Computed values

Q: What does vdW-DF-cx give for YNi₂SiP (I4mm, tetragonal)?
A: The N(E) within ~0.2 eV of E_F is 0.429 states/eV per atom, the G_VRH is 87.15 GPa, the isotropic Young's modulus in the Voigt–Reuss–Hill (VRH) scheme is 220.4 GPa, the second-order elastic constant C11 is 265.6 GPa, the second-order elastic constant C12 is 76.72 GPa and the second-order elastic constant C13 is 114.6 GPa.

Q: What does HSE06 hybrid DFT give for SrTeH₂F₄ (P1̄, triclinic)?
A: The calculated energy band gap is 2.74 eV.

Task: estimate the SG4 result for the (100) surface of Sb4SeTe5 (Imm2) (8.7 Å film).
Answer: N(E) within ~0.2 eV of E_F 0.375 states/eV per atom

Q: What does r2SCAN meta-GGA give for the (101̄0) face of Fe₆Co₅Ni (P3̄m1, trigonal) (3.4 Å thick film)?
A: The surface energy σ is 2.75 J m-2.

Q: What does HSE06 hybrid DFT give for CaZn₄Si₃ (P4/mmm, tetragonal)?
A: The N(E) within ~0.4 eV of E_F is 0.146 states/eV per atom.

Task: estimate the sX-LDA result for a sheet of Ca2SCl2 (R-3m) (3 layers).
Answer: electron affinity χ 3.29 eV

Q: What does HSE06 hybrid DFT give for the (0 0 1) face of TiTa₅W₆ (Immm, orthorhombic) (6.8 Å thick film)?
A: The calculated energy band gap is 0.00 eV.

Q: What does SCAN+rVV10 give for a platinum atom occupying a palladium lattice site (Pt_Pd) (11-fold site) in ZrPd₆Si₄ (P6̄m2, hexagonal) (1 out of 36) (remark: doubtful: it includes the strain energy of another functional's geometry)?
A: The substitution energy is -0.32 eV.

Task: estimate the r2SCAN meta-GGA result for TaNbVO₆ (Cm, monoclinic).
Answer: mean atomic volume 12.5 Å³/atom

Q: What does DFT (PBEsol) give for the (101̄0) face of HfZr₂Co₃ (P3̄m1, trigonal) (11.5 Å thick film)?
A: The mean NN distance is 2.549 Å, the slab thickness between the outermost nuclei is 10.07 Å and the shortest nearest-neighbor distance is 2.454 Å.

Task: estimate the HLE17 result for the (0 0 1) face of BeP₂ (P2₁/c, monoclinic) (10.3 Å thick film).
Answer: calculated min. direct gap 0.493 eV

Task: estimate the OFR2 result for a platinum atom occupying a copper lattice site (Pt_Cu) in Ti₃Cu₂Al (P4/mmm, tetragonal) (1 out of 8).
Answer: N(E) within ~0.4 eV of E_F 1.052 states/eV per atom

Q: What does r2SCAN meta-GGA give for Ir4P3N5 (P1) (remark: doubtful: two programs disagree under PBEsol)?
A: The ΔE_mix vs. P21/c IrN₂ and P21/c IrP₂ is 38.94 meV atom⁻¹.

Q: What does r2SCAN+D3(BJ) give for a two-dimensional (2D) nanosheet of WMoS₃Te (Cm, monoclinic) (1L)?
A: The enthalpy of formation is -0.71 eV atom⁻¹.

Q: What does DFT-LDA give for La₃YSb₄ (Cmmm, orthorhombic)?
A: The N(E) within ~0.4 eV of E_F is 0.185 states/eV per atom.

Q: What does mBEEF give for the (100) surface of MoIr2Co (I4/mmm) (7.6 Å film)?
A: The workfunction is 5.09 eV.

Q: What does r2SCAN+rVV10 give for the (1 1 0) face of Ti₅Ru₄Rh (P4/mmm, tetragonal) (8.6 Å thick film)?
A: The N(E) within ~0.2 eV of E_F is 0.642 states/eV per atom.

Task: estimate the MS1 result for the (1 0 0) face of Ta₄CS₅ (C2/m, monoclinic) (14.6 Å thick film) (remark: doubtful: it includes the strain energy of another functional's geometry).
Answer: surface energy σ 0.18 J m-2

Q: What does HSE06 hybrid DFT give for the neutral strontium vacancy (V_Sr) (16-fold site) in Sr₅Al₅Sn (P6̄m2, hexagonal) (vs. pure elements, 44 atoms/cell) (remark: doubtful: it includes the strain energy of another functional's geometry)?
A: The defect formation enthalpy ΔH_f is 1.65 eV.

Q: What does r2SCAN meta-GGA give for the (10-10) surface of ReB2-type RuB2 (P63/mmc) (10.0 Å film)?
A: The calculated energy band gap is 0.00 eV.
Measurements on bulk RuB2 (Pmmn) find a band gap of 0 eV (a metal, no gap).

Task: estimate the r2SCAN meta-GGA result for a lanthanum atom occupying a strontium lattice site (La_Sr) in layered perovskite Sr₂VO₄ (1 out of 10).
Answer: N(E) within ~0.4 eV of E_F 0.237 states/eV per atom, spin polarization near the Fermi level 96.58 %, net magnetic moment of the simulation cell (spin only) 6 μB and largest local magnetic moment (spin contribution) 1.144 μB

Task: estimate the LAK result for AgPdPb₈ (C222, orthorhombic) (remark: doubtful: it includes the strain energy of another functional's geometry).
Answer: ΔE_mix vs. Ccce PdPb₄ and Ccce AgPb₄ -5.822 meV atom⁻¹

Q: What does r2SCAN meta-GGA give for the (0 1 0) face of Sc₅Bi (Cmmm, orthorhombic) (13.9 Å thick film)?
A: The surface energy σ is 1.50 J m-2.

Task: estimate the DFT (PBEsol) result for UPdSb₂ (P4/nmm, tetragonal).
Answer: cell parameter a 4.304 Å and lattice parameter c 9.434 Å

Q: What does DFT (PBEsol) give for Fr₂NaInF₆ (Fm3̄m, cubic)?
A: The lowest optical phonon frequency at Γ (imaginary shown as negative) is 56.45 1/cm.

Task: estimate the r2SCAN+D3(BJ) result for a copper atom occupying a zinc lattice site (Cu_Zn) in a sheet of ZnIn₂Se₄ (1 out of 4) (remark: doubtful).
Answer: workfunction 6.51 eV

Task: estimate the DFT (PBEsol) result for the (1 0 0) face of InAl₂Sb₃ (C2, monoclinic) (13.3 Å thick film).
Answer: calculated min. direct gap 0.677 eV

Q: What does r2SCAN meta-GGA give for a cadmium atom occupying an aluminum lattice site (Cd_Al) (next to 6 Al and 6 V) in V₂Al₃ (P4/m, tetragonal) (1 out of 18)?
A: The substitution energy is 1.22 eV.

Task: estimate the r2SCAN meta-GGA result for FeIr₂Ni₈ (C2/m, monoclinic) (remark: doubtful; without LO-TO splitting).
Answer: highest Γ-point phonon frequency 268 1/cm

Q: What does HSE06 hybrid DFT give for a germanium atom occupying a gallium lattice site (Ge_Ga) in PbGaBO₄ (Pnma, orthorhombic) (1 out of 4)?
A: The calculated maximum gap around the Fermi energy is 3.106 eV and the calculated energy gap between occupied and unoccupied states is 0.000 eV.

Q: What does BEEF-vdW give for the (10-10) surface of ZrPo (P63/mmc) (13.0 Å film)?
A: The workfunction is 3.80 eV.

Task: estimate the HSE06 hybrid DFT result for the (1 1 0) face of Rb₄Hg₂O (C2/m, monoclinic) (8.2 Å thick film).
Answer: workfunction 1.81 eV